compound & space group & system & theory & remark & theoretical band gap [eV] & measured \\
\hline
CsRb3Pt2H4 & Amm2 & - & HSE06 & - & 1.95 & - \\
Ca₆SeTe₅ & C2/m, No. 12 & - & DD-RSH-CAM+SOC & - & 2.50 & - \\
Mg2CdHgSe4 & Pm & - & GLLB-SC & - & 1.90 & - \\
MgPb2S2Se & Immm & - & LAK & - & 1.13 & - \\
AgGaP₂SSe₅ & P1, No. 1 & - & HSE06+D3(BJ) & - & 1.48 & - \\
As₂HfRh₂Ti & P-4m2, No. 115 & - & optB86b-vdW & - & 0.89 & - \\
BaK₂O₇Ta₂ & I4/mmm, No. 139 & same cell size and shape as K₂SrTa₂O₇ & HSE03 & - & 3.24 & - \\
monoclinic NO₂ & P2₁/c, No. 14 & external pressure of 6 GPa & rVV10 & - & 2.17 & - \\
Li₂NaS₄Ta & P-42m, No. 111 & +1.5% biaxial strain parallel to (001) & PBEsol0 & - & 4.85 & - \\
Mg4Au4Al3Ga & P-43m & - & AM05 & - & 0.00 & - \\
GePt₂SnZr₂ & R3m, No. 160 & - & B1WC & - & 1.67 & - \\
IrSnTe & P2₁/c, No. 14 & - & HISS+SOC & - & 0.65 & - \\
Pt & P6₃/mmc, No. 194 & - & HSE06 & - & 0.00 & Pt (Fm-3m): band gap = 0 eV (a metal, no gap) \\
F₆MoSr & P312, No. 149 & - & PBEsol+SOC & - & 0.00 & - \\
Cr₃FeMo₂ & R-3m, No. 166 & -1.5% strain applied along the [11-20] axis & HSE06 & - & 0.00 & - \\
La₆MoO₁₂ & R-3, No. 148 & - & HSEsol & - & 3.70 & - \\
NiAs-type AlAs & - & [0001] axis strained by +2%, remaining dimensions unchanged & AM05 & - & 0.00 & unstrained AlAs (zincblende, F-43m): band gap = 2.15 eV (300 K, indirect) \\
GeLa₂Ni₃ & R-3m, No. 166 & - & HSE06 & doubtful: it relaxed to a cell whose proportions differ from the given one's by over 8% & 0.00 & - \\
Cd₂Ge₂P₃Sb & C2, No. 5 & - & r2SCAN & - & 0.66 & - \\
Au₂BaGa₂Mg & P-3m1, No. 164 & - & HSE06 & - & 0.00 & - \\
BeHgS₄Zn₂ & R3m, No. 160 & - & PBEsol & - & 0.95 & - \\
Li3H2F & Immm & - & PBE0-1/3+SOC & - & 6.98 & - \\
MnGaSi & I4/mmm & - & WC & - & 0.00 & - \\
Cu₂GeHgS₂SeTe & Cm, No. 8 & - & HSE06 & - & 0.74 & - \\